{"formula": "Na2GeSnO4", "sg": "P-6m2", "xc": "PBE", "density [g/cm^3]": 4.162, "average nearest-neighbour interatomic distance [Å]": 2.129, "lattice parameter a [Å]": 3.832, "c-axis lattice parameter [Å]": 9.455, "average nearest-neighbor distance at the 3-coordinate Ge site [Å]": 2.212}
{"formula": "Al4HfGeSi2O14", "sg": "Cm", "xc": "r2SCAN", "density [g/cm^3]": 4.477, "average nearest-neighbour interatomic distance [Å]": 1.717, "lattice parameter a [Å]": 10.06, "unit cell dimension b [Å]": 7.684, "c-axis lattice parameter [Å]": 6.410, "∠(a, c) of the conventional cell [degrees]": 106.8}
{"formula": "Pt3TeO6", "sg": "R3", "xc": "PBE", "density [g/cm^3]": 9.841, "average nearest-neighbour interatomic distance [Å]": 2.053, "lattice parameter a [Å]": 5.203, "c-axis lattice parameter [Å]": 17.46, "average nearest-neighbor distance at the 6-coordinate Pt site [Å]": 2.241}
{"formula": "zinc-blende boron nitride", "xc": "PBEsol", "density [g/cm^3]": 3.520, "average nearest-neighbour interatomic distance [Å]": 1.561, "lattice parameter a [Å]": 3.605, "shortest B–X distance (X any atom) [Å]": 1.561, "experiment": "density = 3480 kg/m³ (cubic (β)), a = 3.616 Å (zincblende, X-ray powder diffraction)"}
{"formula": "MgCdSe2", "sg": "I-42d", "xc": "PBEsol", "density [g/cm^3]": 4.506, "average nearest-neighbour interatomic distance [Å]": 2.585, "lattice parameter a [Å]": 6.001, "c-axis lattice parameter [Å]": 12.06, "average nearest-neighbor distance at the 4-coordinate Se site [Å]": 2.603}
{"formula": "tantalum ditelluride", "sg": "P63mc", "xc": "PBE+D3(BJ)", "density [g/cm^3]": 9.525, "average nearest-neighbour interatomic distance [Å]": 2.785, "lattice parameter a [Å]": 3.639, "c-axis lattice parameter [Å]": 26.52, "average nearest-neighbor distance at the 3-coordinate Te site [Å]": 2.787, "experiment": "TaTe2 (monoclinic, C2/m): density = 9.4 g/cm³ (298 K)"}
{"formula": "ilmenite-type LiNbO3", "sg": "R-3", "xc": "PBEsol", "density [g/cm^3]": 4.458, "average nearest-neighbour interatomic distance [Å]": 1.936, "lattice parameter a [Å]": 5.192, "c-axis lattice parameter [Å]": 14.15, "average nearest-neighbor distance at the 6-coordinate Li site [Å]": 2.184, "experiment": "a = 5.212, c = 14.356 Å (powder, Powder X-ray Rietveld refinement); LiNbO3 (R3c): density = 4700 kg/m³ (single crystal, trigonal 3m)"}
{"formula": "Sr2HfZrO6", "sg": "P4mm", "xc": "r2SCAN", "density [g/cm^3]": 6.381, "average nearest-neighbour interatomic distance [Å]": 2.205, "lattice parameter a [Å]": 5.836, "c-axis lattice parameter [Å]": 4.133, "average nearest-neighbor distance at the 4-coordinate Sr site [Å]": 2.834}